Computed values

Compound	Space group	measured	Method	Volume [Å³ per atom]
rock-salt silver(I) bromide	Fm-3m, No. 225	volume = 24.04 Å³/atom (diffraction)	SevenNet-0 (machine-learned potential)	25.1
TiNbC2	R-3m	-	r2SCAN	10.7
HfIr3Co2RhAs4	Amm2	-	PBE	15.1
PdNiAg2	Pmmm	-	EAM (force field)	15.1
ordered In<sub>0.25</sub>Ga<sub>0.5</sub>Al<sub>0.25</sub>P	Amm2, No. 38	-	LDA	21.0
ordered Si<sub>0.5</sub>Ge<sub>0.5</sub>	Iba2, No. 45	-	MACE-MPA-0 (machine-learned potential)	19.8
AlAsB<sub>5</sub>N<sub>5</sub>	P1, No. 1	-	r2SCAN+D3(BJ)-ATM	12.5
AlAs<sub>3</sub>GaIn<sub>4</sub>Sb<sub>3</sub>	Cm, No. 8	-	PET-MAD-S 1.6 (machine-learned potential)	29.6
C<sub>2</sub>GeO<sub>6</sub>	C222, No. 21	-	PBE	10.7
RhCo4	Immm	-	MACE-MPA-0 (machine-learned potential)	11.8
ordered PtS<sub>0.75</sub>SeTe<sub>0.25</sub>	Pm, No. 6	-	PBE+D3(BJ)	19.3
ordered ZnSn<sub>0.5</sub>Si<sub>0.25</sub>Ge<sub>0.25</sub>O<sub>3</sub>	R3, No. 146	-	PBE	10.5